Simulation summary

Calculations on rock-salt YN in Fm-3m, cubic with HSE06 yield a calculated E_g (direct) of 1.54 eV, a volumetric mass density of 5.87 g cm⁻³ and a decomposition energy (negative if stable) of -306 meV per atom. When it is measured, the smallest direct gap is 1.45 eV (powder, optical absorption edge) and the density is 5.887 g/cm³ (X-ray).
With r2SCAN, we obtain for CrTiC2 in P6_3/mmc, hexagonal a maximum local magnetic moment of 0.62 μ_B, a μ_0M_s of 0.00 T, a magnitude of the spin polarization at the Fermi level of 0.00 % and an energy by which FM order is favored over the best competing order of -5 meV per magnetic atom.
With r2SCAN, we obtain for Co3Ti2Zr(111) surface in P4/mmm, tetragonal a work function Φ of 3.64 eV.
Calculations on Cu2HgSiSe3S in Pmn21 with r²SCAN+rVV10 yield a shear modulus μ of 27 GPa and a Young's modulus of 71 GPa.
With r2SCAN, we obtain for Hf7CeO16 in P1, triclinic a bulk modulus K of 212 GPa.
With r2SCAN, we obtain for Zn2Sc in P6/mmm, hexagonal a formation energy from the elements of -0.41 eV/atom.
Calculations on Fe2O2(TeO3) in P21/c with r²SCAN+U yield a maximum local magnetic moment of 3.95 μ_B, a μ_0M_s of 0.00 T and an energy by which FM order is favored over the best competing order of -128 meV per magnetic atom.
With r²SCAN+rVV10, we obtain for Nd2Te5 in Cmcm, orthorhombic an equilibrium crystal shape (ECS) elongation of 1, a flatness of the Wulff construction of 3.065, a largest {hkl} Wulff area fraction of 57 %, an average surface energy γ_avg of the Wulff particle of 0.34 J m-2, a formation energy ΔE_f for a 5 nm crystallite of -1.203 eV/atom and a sphericity Ψ of the equilibrium particle shape of 0.74.
With HSE06, we obtain for In3RbO5 in Pnma, orthorhombic a calculated E_g (direct) of 3.01 eV.
With r2SCAN, we obtain for Tm4Ga3Si in Pmm2 (remark: 4f moments left out; the magnetic order is undecided) a maximum local magnetic moment of 0.07 μ_B, a μ_0M_s of 0.06 T, a magnitude of the spin polarization at the Fermi level of 1 % and an energy by which FM order is favored over the best competing order of 3 meV per magnetic atom.
With HSE06, we obtain for Zr4BaS8 in R-3m, rhombohedral a calculated energy gap of 0.00 eV.
Calculations on In2IrLa in Cmcm, orthorhombic with r2SCAN yield a volumetric mass density of 9.96 g cm⁻³, an atomisation energy per atom of 4.66 eV/atom and a density of states at the Fermi level of 0.46 per eV per atom.
With r²SCAN+rVV10, we obtain for OsMg2Y2 in I4/mmm, tetragonal a V/N of 23.7 Å³ per atom.
With r²SCAN+rVV10, we obtain for the (10-10) surface of NaSnP in P63mc a surface energy of 0.72 J m-2.
Calculations on Mo6BaTe3S3 in P-6, hexagonal with r²SCAN+rVV10 yield a volumetric mass density of 6.41 g cm⁻³, a decomposition energy (negative if stable) of 15 meV per atom, an atomisation energy per atom of 4.99 eV/atom and a density of states at the Fermi level of 0.10 per eV per atom.
With HSE06, we obtain for Sr16Co7ScNb8O48 in Fm-3m a calculated energy gap of 3.73 eV.
With HSE06, we obtain for Ga2Sr2O5 in Pbam, orthorhombic a calculated energy gap of 3.13 eV.
With derived from r²SCAN, and from the RPA on the lowest face (on RPBE's orbitals, with r²SCAN's relaxation), we obtain for Ni5Ta in Cmmm, orthorhombic a shear modulus–atomic spacing product normalised to the RPA surface energy γ_RPA of 9.0.
Calculations on ordered Cd0.8Zn0.2Te(11-23) surface in R3m, rhombohedral with r2SCAN yield a surface energy of 0.33 J m-2.
With r2SCAN, we obtain for Ta8Tm7SrC16 in P-1, triclinic (remark: 4f moments left out) a magnetic moment per atom of 0.00 Bohr magnetons per atom.
With r²SCAN+rVV10, we obtain for K2SnTe3 in P-1 a V/N of 37.7 Å³ per atom. Measurements on K2SnTe3 (Cmce) find a volume of 36.01 Å³/atom (170 K, diffraction).
With the study of a defect (r²SCAN+rVV10, against HSE06's band edges), we obtain for interstitial Cl in AgIn2AsS2 in I-4m2 a defect formation energy E_f (E_F at midgap, most favorable chemical potentials) of 2.09 eV and an interstitial E_f at E_F = E_g/2 (elemental chemical potential) of 0.39 eV.
Calculations on Al2Sr3O6(100) surface in C2/c, monoclinic with r2SCAN yield a surface energy of 0.84 J m-2.
With an optimally tuned hybrid (PBE-based, with a spin-orbit correction), we obtain for TaZn2N3 in Cmc2_1, orthorhombic a calculated optimally tuned hybrid-functional separation between the lowest direct gap and the fundamental gap of 0.07 eV.